Simulation summary

formula; symmetry; case; method; remark; result; experimental value
In2Te3; I41md; -; r2SCAN+D3(BJ)-ATM+SOC; -; calculated energy band gap 1.43 eV; In2Te3 (defect zincblende, F-43m): band gap 1.12 eV
ordered Cd0.2Mg0.8S0.8Se0.2; I-4m2; -; optB86b-vdW; -; volume 23.9 Å³/atom; -
Y2TiAlC; P4/mmm; -; LDA; -; "aggregate shear-wave velocity V_S 4.093 km s⁻¹; Θ_D (elastic) 502.9 K"; -
Hf2CoN; Cmcm; -; rVV10; -; D(E) averaged from about 0.2 eV below to about 0.2 eV above E_F 0.713 states/eV per atom; -
AuInTe2; P1; -; DSH; -; calculated energy band gap 1.67 eV; -
La3AgO6; P2/m; -; MACE-MPA-0 (machine-learned potential); -; lowest optical phonon frequency at Γ (imaginary shown as negative) 29.32 1/cm; -
NaLuSb2O6; R3; constrained to the NaLuBi2O6 lattice; PBEsol; -; total (electronic + ionic) dielectric constant 20.7; -
Al4La; I4/mmm; -; r2SCAN; -; formation energy from the elements -0.19 eV per atom; Al4La (β'): formation enthalpy -176 kJ/mol, or -0.365 eV/atom
CsNa2BiBr6; R3; -; PBEsol; -; "harmonic mean of the directional hole effective masses 2.680 m_0; Voigt–Reuss–Hill shear modulus 4.64 GPa; polycrystalline Young's modulus (Hill) 12.45 GPa; elastic stiffness c11 19.42 GPa; elastic stiffness c12 11.54 GPa"; -
Si5C3SnGe; Cm; -; PBEsol; doubtful: the cell and its end members may not have kept one structure; mixing energy relative to Si5C3Ge2 and Si5C3Sn2 in the Imm2 structure 8.387 meV per atom; -
Mo4VRu; P4/mmm; -; r2SCAN; -; product of resistivity and electron mean free path along the c direction 15.66 10⁻¹⁶ Ω m²; -
K2ThSnS4; P2/m; constrained to the Tl2ThSnS4 lattice; DSH; -; calculated energy band gap 2.29 eV; -
HfSSe; P3m1; at 8 GPa; HSE06+D3(BJ); -; volume 19.6 Å³/atom; -
CsCl-type strontium telluride; Pm-3m; -; HSE06; -; calculated energy band gap 1.08 eV; SrTe (Fm-3m): smallest direct gap 3.6 eV (optical spectroscopy)
ordered SrRu2Si0.5Ge1.5; Amm2; -; PBEsol; doubtful: it relaxed to a cell whose proportions differ from the given one's by over 8%; formation energy from the elements -0.54 eV per atom; -
ordered HgS0.75Se0.25; I4/mmm; -; PET-MAD-S 1.6 (machine-learned potential); -; "elastic stiffness c44 23.59 GPa; polycrystalline Poisson's ratio ν (Hill average) 0.386; speed of sound (longitudinal, polycrystalline) 3.131 km s⁻¹; aggregate shear-wave velocity V_S 1.351 km s⁻¹; Θ_D (elastic) 162.4 K"; -
PdRh3; P4/mmm; -; PBEsol; -; formation energy from the elements 0.04 eV per atom; -
LaTiSi3; P63/mmc; -; LDA; doubtful; D(E) averaged from about 0.2 eV below to about 0.2 eV above E_F 0.261 states/eV per atom; -
Cd4TaNbN6; C2; -; HSE06; -; CBM effective mass 0.49 m_0; -
ordered CdSn0.5Si0.5P2; I-42m; -; r2SCAN; -; lowest optical phonon frequency at Γ (imaginary shown as negative) 68.33 1/cm; -
AcSBr; P4/nmm; -; r2SCAN; -; "orientationally averaged electronic relative permittivity ε_r,∞ 4.418; isotropically averaged refractive index n(λ → ∞) 2.102; refractive index difference n_e − n_o -0.087"; -
ScHfTaO6; P42nm; -; PBEsol; -; "elastic stiffness c13 144.2 GPa; elastic stiffness c33 455.4 GPa; elastic stiffness c44 96.46 GPa; polycrystalline Poisson's ratio ν (Hill average) 0.298; speed of sound (longitudinal, polycrystalline) 6.708 km s⁻¹; aggregate shear-wave velocity V_S 3.600 km s⁻¹"; -
Cs2H2FBr3; Fmm2; -; G0W0+BSE; -; "lowest direct exciton binding energy 0.855 eV; spectral position of the lowest-energy bright exciton 5.904 eV; refractive index at λ = 589 nm from the Bethe–Salpeter equation 1.640"; -
Fr2CsH3; I4/mmm; -; LDA+SOC; -; "elastic stiffness c13 1.02 GPa; elastic stiffness c33 33.86 GPa; elastic stiffness c44 4.86 GPa; polycrystalline Poisson's ratio ν (Hill average) 0.223; speed of sound (longitudinal, polycrystalline) 2.032 km s⁻¹; aggregate shear-wave velocity V_S 1.213 km s⁻¹"; -